Simulation summary

With r2SCAN meta-GGA, we obtain for Sr2Cd(CN)6 in C2 a formation enthalpy of -0.15 eV per atom.
With r2SCAN meta-GGA, we obtain for Ag3F8 in P-1 a formation enthalpy of -1.21 eV per atom.
With r2SCAN+rVV10, we obtain for ordered Mg0.5Cd0.5Se in Pmc2_1 a formation enthalpy of -1.09 eV per atom.
With r2SCAN meta-GGA, we obtain for YAg2 in I4/mmm a formation enthalpy of -0.32 eV per atom. Experimentally, it has a formation enthalpy of -79.8 kJ/mol (high-temperature direct synthesis calorimetry).
With r2SCAN+rVV10, we obtain for TlNi2S2 in I4/mmm a formation enthalpy of -0.39 eV per atom.
With r2SCAN+U, we obtain for Rb4Mn3F11 in Cmmm a formation enthalpy of -3.00 eV per atom.
With DFT (PBE), we obtain for cubic LaCoO3 in Pm-3m a formation enthalpy of -2.18 eV per atom. In the lab, LaCoO3 (R-3c) shows a formation enthalpy of -1232 kJ/mol (powder, 298.15 K, acid solution calorimetry).
Calculations on Mn2FeO6 in P2 with r2SCAN+U yield a formation enthalpy of -1.61 eV per atom.